Calculated properties

crystal	space group	case	method	remark	result	experiment
Al2Co3Si	#123	-	PBEsol	without LO-TO splitting	top zone-centre optical mode 397 cm-1	-
Ti4AuInC2	P-6m2	-	HISS	-	atomic volume 14.1 Å^3/atom	-
tetragonal WO3	#129	-2.4% biaxial strain parallel to (100)	PBEsol	-	atomic volume 13.5 Å^3/atom	unstrained WO3 (P4/nmm): volume = 13.83 Å³/atom (diffraction)
Rb2H2Se	#15	-	LDA	-	calculated bandgap energy 3.01 eV	-